formula, symmetry, system, theory, remark, result, lab value
GeIn2S2Te2, Pmm2, at 0.5 GPa, LDA, -, DOS within ~0.4 eV of E_F 0.321 states/eV per atom, -
Gd₆TaO₁₂ (gadolinium tantalum oxide), "R3̄, rhombohedral", -, PBEsol, -, volume 13.8 A^3/atom, -
Ag-Co compound AgCo₄, "I4/m, tetragonal", -1.5% biaxial strain in the (001) plane, PET-OMat-S (machine-learned potential), -, energy difference ΔE with respect to the unstrained lattice 2.897 meV per atom; mean in-plane stress σ_∥ (positive = tensile) -2.568 GPa, -
Ta5Cu, P4/mmm, -, r2SCAN+rVV10, -, DOS within ~0.2 eV of E_F 1.008 states/eV per atom, -
LiZrCoSi, P-43m, -, PBEsol, -, DOS within ~0.4 eV of E_F 0.415 states/eV per atom; spin polarisation in the vicinity of the Fermi level -22.50 %; maximum spin magnetic moment on a single atom 0.952 Bohr magnetons; relative energy E_rel (reference: F4̄3m ordering) 187.4 meV per atom, -
Pd-Ni-Au compound Pd₉Ni₂Au, "P4/mmm, tetragonal", at 12 GPa, mBEEF, -, DOS within ~0.4 eV of E_F 1.054 states/eV per atom; spin polarisation in the vicinity of the Fermi level -40.74 %; maximum spin magnetic moment on a single atom 1.049 Bohr magnetons, -
Y-Sc-Pd-Cu compound YSc₃Pd₈Cu₄, "Immm, orthorhombic", -, PBEsol, -, theoretical VBM–CBM gap 0.00 eV, -
K₂FeRuO₆ (potassium iron ruthenium oxide), "R3m, rhombohedral", -0.5% uniaxial strain along [0001], r2SCAN, -, theoretical VBM–CBM gap 0.00 eV, -
Ti₂CrCN₂, "Fmm2, orthorhombic", at 8 GPa, HSE06, -, DOS within ~0.4 eV of E_F 0.180 states/eV per atom; maximum spin magnetic moment on a single atom 2.377 Bohr magnetons, -
Ta-Pd-Cu compound Ta₂Pd₄Cu₃, "C2/m, monoclinic", -, LDA, doubtful: it includes the strain energy of another functional's geometry, formation energy -0.30 eV per atom, -
SmMnGe (samarium manganese germanide), "P4/nmm, tetragonal", -, PET-OMat-S (machine-learned potential), -, volume 20.0 A^3/atom, -
C8H8N2Se2, C2/c, at 3 GPa, HSE06+D3, -, ρ 2.436 g cm⁻³; nearest-neighbor distance averaged over all atoms 1.181 Å; first-shell ⟨d⟩ at the Se site 1.850 Å, -
AuAgS₄ (gold silver sulfide), "P2/c, monoclinic", "+3% biaxial strain in the (001) plane, other dimensions held", HSE06, -, nearest-neighbor distance averaged over all atoms 2.192 Å; minimum first-shell distance around S 2.041 Å; maximum distance from S to its first-shell neighbors 2.041 Å, -
Ta-Pd compound TaPd, "P4/nmm, tetragonal", +1.5% biaxial strain in the (001) plane, r2SCAN, -, volume 16.7 A^3/atom, -
stannite Cu2ZnSiTe4, I-42m, +2.4% biaxial strain in the (001) plane, GLLB-SC, -, theoretical VBM–CBM gap 0.74 eV, "unstrained Cu2ZnSiTe4 (stannite, I-42m): band gap = 1.47 eV (300 K, direct)"
Cd₃SbBr₃, "Pm3̄m, cubic", -3.6% biaxial strain in the (111) plane, HSE12s, -, theoretical VBM–CBM gap 0.00 eV, -
Ru-Cu-Al compound Ru₄Cu₃Al₃, "Cm, monoclinic", -, optB88-vdW, -, DOS within ~0.2 eV of E_F 0.888 states/eV per atom, -
CuTlSeS, P-4, -, r2SCAN, -, volume 23.9 A^3/atom, -
FeNi5, P4/mmm, -, EAM (force field), without LO-TO splitting, highest optical phonon frequency at Γ 448 1/cm, -
rhombohedral KNbO₃, -, -1.5% biaxial strain in the (11-20) plane, WC, -, volume 12.6 A^3/atom, unstrained KNbO3 (P4mm): volume = 12.98 Å³/atom (diffraction)
C₄H₅N₃O₅, "P1̄, triclinic", at 3 GPa, HSE06+BSE, -, binding energy of the lowest zero-momentum exciton 2.420 eV; energy of the first bright exciton 2.584 eV, -
β-acetonitrile (C₂H₃N), -, -, PET-OMat-S+D3(BJ) (machine-learned potential), -, volume 9.7 A^3/atom, "volume = 10.74 Å³/atom (206 K, diffraction)"
Mo₂VSe₂Te₄, "P3m1, trigonal", -1% biaxial strain in the (0001) plane, rev-vdW-DF2, -, volume 23.9 A^3/atom, -
SrRh₂Si₂ (strontium rhodium silicide), "I4/mmm, tetragonal", -, AM05, -, DOS within ~0.4 eV of E_F 0.355 states/eV per atom, -